DFT results

crystal, symmetry, case, method, remark, result, experimental value
diamond cubic Si, Fd-3m, -, HSE06@PBE, -, calculated E_gap 1.14 eV, band gap = 1.1 eV (diamond cubic)
BiSbSe2Te, C2/m, "nanosheet, 2 monolayers", PBE0@PBE, -, calculated smallest direct gap 1.446 eV, "bulk BiSbSe2Te (tetradymite solid solution, R-3m): band gap = 0.3 eV (77 K, scanning tunneling spectroscopy)"
hP12-WB2, P6_3/mmc, "Al_B (site 3 of 3), 12.5% Al doping", r2SCAN meta-GGA, -, cell length a 3.002 angstrom; length of lattice vector c 15.69 angstrom; mean dopant–neighbour distance over the 3 closest atoms 2.145 angstrom; change in cell volume per atom 11.47 %, -
Ta6InSn, Pm-3, "neutral Sn vacancy, 32-atom cell", DFT (PBE), -, electronic density of states near the Fermi level (within about 0.4 eV) 1.200 states/eV per atom, -
zincblende GaP, -, "(110) surface, thickness t = 7.7 Å", PBE+D4, doubtful: it includes the strain energy of another functional's geometry, surface energy σ 1.06 J m-2, "surface energy = 1.9 J/m² (zinc-blende, (110) face)"
MoSTe, P-3m1, "P_S, ε_biaxial = -0.8%, strain plane (0001) in the ordered-cell basis, doping level 1/8", PBE+D3(BJ), -, cell length a 3.292 angstrom; length of lattice vector c 12.87 angstrom; mean dopant–neighbour distance over the 3 closest atoms 2.401 angstrom; change in cell volume per atom -0.941 %, -
AlBNP, P-6m2, -, rSCAN, -, calculated width of the largest electronic gap close to EF 0.502 eV; calculated ε(lowest unoccupied) − ε(highest occupied) 0.502 eV, -
MgTe, P6_422, "V_Mg⁰, supercell of 24 atoms", r2SCAN meta-GGA, -, average outward movement of the atoms coordinating the defect site 0.031 angstrom; largest displacement of a host atom 0.090 angstrom, -
ScSbSeTe2, -, nanosheet, DFT (PBE), doubtful, conduction band minimum below the vacuum level 2.72 eV, -
SnSi7Ge3C5, Cm, -, DFT-LDA, -, bulk modulus B 132 GPa, -
Ta2TiGe2Si4, C222, "(001) surface, thickness t = 13.4 Å", PET-MAD-S 1.6 (machine-learned potential), -, surface energy σ 2.38 J m-2, -
delafossite CuScO2, R-3m, "(10-10) surface, 5.5 Å film", DFT (PBEsol), -, average nearest-neighbor distance ⟨dNN⟩ 1.820 angstrom; film thickness (nucleus to nucleus) 6.304 angstrom; minimum nearest-neighbour distance 1.778 angstrom, -
YAgIn, I4mm, "(110) surface, thickness t = 4.9 Å", DFT (PBE), -, electronic density of states near the Fermi level (within about 0.2 eV) 0.699 states/eV per atom, -
TlBiS2, R-3m, "neutral S interstitial, under +1.5% of biaxial strain in the (0001) plane, 28-atom cell, from the pure elements", r2SCAN meta-GGA, doubtful: it includes the strain energy of another functional's geometry, ΔEf 0.80 eV, -
beta-Ga2O3, C2/m, "(100) surface, 6.0 Å film", DFT (PBE), doubtful: it includes the strain energy of another functional's geometry, surface energy σ 0.36 J m-2, -
Mo3CrN4, P-6m2, "(11-20) surface, 7.0 Å film", r2SCAN meta-GGA, doubtful, electronic density of states near the Fermi level (within about 0.2 eV) 0.546 states/eV per atom, -
SnSTe, P3m1, "H_i⁰, 24-atom supercell, referenced to the pure elements", PBE+D3(BJ), -, ΔEf 0.53 eV, -
PtPdSi2, P2_1/m, "(001) surface, thickness t = 6.1 Å", DFT (PBE), -, electronic density of states near the Fermi level (within about 0.2 eV) 0.623 states/eV per atom, -
matlockite (PbFCl), P4/nmm, "(100) surface, 4.1 Å film", DFT (PBEsol), -, surface energy σ 0.22 J m-2, -
La8O4Se7S, P1, -, MACE-MPA-0 (machine-learned potential), -, atomic volume 24.4 Å³ per atom, -
ZrO2, P42/nmc, -, DFT (PBEsol), -, static dielectric constant 49.5, "static permittivity = 26 (tetragonal, ceramic, 298 K, at 100 kHz)"
Ca2NI, R-3m, "(11-20) surface, thickness t = 7.5 Å", HSE06@PBE, -, calculated E_gap 2.27 eV, -
ordered Sn0.875Ge0.125, P-43m, -, DFT (PBE), -, longitudinal wave speed cL in a polycrystal 3.522 km s⁻¹; vt (polycrystal) 2.001 km s⁻¹; Debye temperature from elastic constants 202.3 K, -
ordered Zn0.5Cd0.5S0.75Se0.25, Cm, -, Stillinger-Weber (force field), -, isotropic shear modulus μ (Hill approximation) 32.77 GPa; Young's modulus E in the Hill approximation 84.77 GPa; maximum zone-centre vibrational frequency of the computational cell 435.6 cm^-1; alloy formation enthalpy from the Cm parent compounds Zn4S3Se and Cd4S3Se 22.73 meV atom⁻¹, -